First-principles data

Compound & Symmetry & Case & Method & Remark & Result & experiment \\
\hline
VTaC$_2$ & P-6, hexagonal & under 15 GPa & DFT (PBEsol) & - & volumetric strain -5.332 % & - \\
rock-salt NbC & Fm-3m & - & AM05 & - & V/N 11.1 A^3/atom & volume = 11.16 Å³/atom (diffraction) \\
BAlN$_2$ & P-4m2, tetragonal & -0.5% (001) biaxial strain & DFT-LDA & doubtful & hole effective mass (harmonic mean over directions) 0.752 m_e & - \\
M'-YTaO4 & P2/c & +1% uniaxial strain along [010], other dimensions held & DFT (PBE) & - & mean NN distance 1.992 angstrom; shortest O–X distance (X in the first shell) 1.888 angstrom; maximum distance from O to its first-shell neighbors 2.005 angstrom & - \\